Computed values

MACE-MPA-0+D3(BJ) (machine-learned potential) gives Au2SiTe3 (Cmc2_1) a lowest optical-branch frequency at the BZ center (negative for an imaginary mode) of -28.10 cm-1.

LDA gives AlZr2Au3 (P4/mmm) (on the lattice of MgZr2Au3) a N(E) within ~0.2 eV of E_F of 0.722 states/eV per atom.

PBEsol gives Ca2IrZn6 (P-3m1) an average volume per atom of 17 Å³ per atom.

PBEsol gives CsO4Br (F-43m) an average volume per atom of 22 Å³ per atom. Measurements on CsO4Br (I41/amd) find a volume of 20.42 Å³/atom (diffraction).

rev-vdW-DF2 gives AgSn (P2/m) a N(E) within ~0.4 eV of E_F of 0.339 states/eV per atom.

r2SCAN+D3(BJ) gives Rb2Zn2OSe2 (C2/m) (+2% uniaxial strain along [100]) an E_strained − E_unstrained of 2.654 meV atom⁻¹ and a stress along the uniaxial loading direction (positive for tension) of 1.798 GPa.

optB88-vdW gives ordered KIn0.5Ga0.5S2 (I-4) a lowest optical-branch frequency at the BZ center (negative for an imaginary mode) of 63.10 cm-1.

r2SCAN+D4 predicts that BaZnCO3F2 (P63/m) has an average volume per atom of 12 Å³ per atom. In the lab, it shows a volume of 12.56 Å³/atom (diffraction).

r2SCAN gives IrRuPt2O8 (Immm) an average nearest-neighbor distance around Ir (CN = 6) of 1.979 Å.

B3PW91 gives Zn2GeTe4 (I-42m) a calculated direct band gap of 2.114 eV.

r2SCAN gives Nb2FePtSn2 (I-42d) (+3% biaxial strain in the (100) plane, other dimensions held) (remark: without LO-TO splitting) an ω_max(Γ) of 245 cm-1.

OFR2 predicts that La2Al3Ge (Pmm2) (remark: doubtful) has a N(E) within ~0.2 eV of E_F of 0.366 states/eV per atom.

SevenNet-l3i5 (machine-learned potential) predicts that SrCu (R-3m) (-2% uniaxial strain along [0001]) has a lowest optical-branch frequency at the BZ center (negative for an imaginary mode) of 71.91 cm-1.

rVV10 predicts that LuBrI2 (P2_1/m) (+1.5% biaxial strain in the (010) plane, other dimensions held) (remark: without LO-TO splitting) has an ω_max(Γ) of 155 cm-1.

r2SCAN gives ordered InAs0.25Sb0.75 (R3m) an average volume per atom of 34 Å³ per atom.

PET-OMAD-S (machine-learned potential) gives CuGaSTe (I2_12_12_1) (remark: without LO-TO splitting) an ω_max(Γ) of 295 cm-1.